First-principles data

1T-titanium disulfide; DFT (LDA) (remark: without LO-TO splitting); ω$_{max}$(Γ) 393 cm^-1
As1 Ge1 Ir6 [R$\bar{3}$m]; DFT-PBE; mean density of states in a window of roughly ±0.2 eV centred on E$_F$ 0.800 states/eV per atom
Co2 O1 S1 [P3m1]; MACE-MPA-0 (machine-learned potential) (remark: doubtful: it relaxed to a cell whose proportions differ from the given one's by over 8%); bulk modulus K 72 GPa
GeSSe, sheet, +2.4% uniaxial strain in its plane, at right angles to a shortest lattice vector; DFT-r2SCAN; theoretical smallest valence-to-conduction band gap at the same k-point 1.013 eV
Bi1 La1 Na1 [I4/mmm]; DFT-PBE; mean density of states in a window of roughly ±0.2 eV centred on E$_F$ 0.657 states/eV per atom
ordered Hf$_{0.5}$Ti$_{0.5}$O$_2$ [I$\bar{4}$m2], +2% equibiaxial strain in (001); DFT-PBEsol (remark: doubtful); lowest Γ-point phonon frequency excluding acoustic modes (imaginary reported as negative) -185.2 cm^-1
ordered MgSn$_{0.5}$Ge$_{0.5}$O$_3$ [R3]; DFT-PBE; electron effective mass 0.27 m_0
C2 Si1 Zr1 [P3m1]; DFT-PBEsol; E$_{form}$ -0.03 eV atom⁻¹
zincblende zinc sulfide [F$\bar{4}$3m], -0.5% equibiaxial strain in (111); Stillinger-Weber (force field); volume 19.7 Å³/atom; vs measured: unstrained ZnS (F-43m): volume = 19.78 Å³/atom (diffraction)
tantalum pentoxide [Cmmm]; DFT-PBEsol; volume 13.8 Å³/atom; vs measured: Ta2O5 (Pmmm): volume = 12.73 Å³/atom (diffraction)
O6 Pb2 Sn1 Ti1 [R3m]; DFT-PBEsol; directionally averaged hole effective mass (harmonic mean) 0.737 m_0
ordered Ge$_{0.5}$Si$_{0.5}$O$_2$ [Imm2], pressurized to 5 GPa; DFT-PBE; volume 16.6 Å³/atom
ordered PtSe$_{1.25}$Te$_{0.75}$ [P3m1]; DFT (LDA); mean density of states in a window of roughly ±0.4 eV centred on E$_F$ 0.332 states/eV per atom
Cs1 S3 Ta1 [P6$_3$mc], -1% equibiaxial strain in (0001); DFT-PBEsol; theoretical smallest valence-to-conduction band gap at the same k-point 0.253 eV
K1 S1 Se1 Ti1 [Pmm2]; DFT-PBEsol (remark: doubtful: it includes the strain energy of another functional's geometry); E$_{form}$ -1.04 eV atom⁻¹
Co4VZrSi4 [C2/m]; PET-OMat-S (machine-learned potential); E$_{form}$ -0.58 eV atom⁻¹